Pb6S5Se in C2/m, (100) surface, 6.4 Å film by LAK => electron affinity 4.21 eV
KReO4 in C2/c, neutral H(i) defect, periodic cell with 24 atoms by PBEsol => net magnetic moment of the simulation cell (spin only) 1 μB
Cu2Zn(001) surface in Cmcm, 3.7 Å slab by revPBE+D3(BJ) => WF 4.34 eV
Cd4SeS2Te in Pm by LDA => atomic volume 26.5 Å³/atom
TiGeSi in Fdd2, Zr(Ti) defect, 25% Zr substitution by PBEsol => near-Fermi-level density of states (DOS, window half-width ≈ 0.4 eV) 0.348 states/eV per atom
CaGaGeH in P3m1, neutral H interstitial, 36-atom cell by LAK => computed max. energy gap near EF 0.558 eV, computed ε(lowest unoccupied) − ε(highest occupied) 0.000 eV
Mg2OsH6 in Fm-3m, (111) surface, 3.8 Å film by PBEsol => ionisation energy 5.30 eV
Na2GaAlO4 in Pc, neutral Ga vacancy, 32-atom cell by PBEsol+D3 => net magnetic moment of the simulation cell (spin only) 3 μB, highest spin magnetic moment among all atomic sites 0.687 μB
NaBi, (110) surface slab, approx. thickness: 12 Å, orientation: {100} (parent cubic basis), substitution: Cd for outermost Na by PW91 => WF 4.16 eV
PdNiSi in Amm2 by r2SCAN => near-Fermi-level density of states (DOS, window half-width ≈ 0.2 eV) 0.239 states/eV per atom
Li2Si in R-3m by r2SCAN => lattice parameter a 4.339 Å, lattice parameter c 18.45 Å
PtNiGeSi(010) surface in P21/m, 7.1 Å slab by PBEsol => mean nearest-neighbor separation 2.308 Å, film thickness measured between the outermost atomic centers 5.645 Å, shortest nearest-neighbor distance 2.237 Å
NbTi3O8 in P2/m, neutral V(O) defect (site 1 of 4), 24-atom host supercell, chemical potentials taken from the elemental phases by SevenNet-0 (machine-learned potential) => defect formation enthalpy ΔHf 4.89 eV
C15 CaAl2 in Fd-3m, Zr(Ca) defect, 12.5% Zr substitution by r2SCAN+rVV10 => near-Fermi-level density of states (DOS, window half-width ≈ 0.4 eV) 0.410 states/eV per atom
A15 Nb3Sb by PET-OMat-S (machine-learned potential) => longitudinal sound speed in the polycrystalline material 5.032 km s⁻¹, polycrystalline shear wave velocity 2.442 km s⁻¹, θD from the mean sound velocity 307.1 K; vs experiment: Debye temperature 345 K (by calorimetry)
hexagonal CdS(11-20) surface, 8.4 Å slab by PBE => electron affinity 4.28 eV; vs experiment: CdS (P63mc): electron affinity 4.5 eV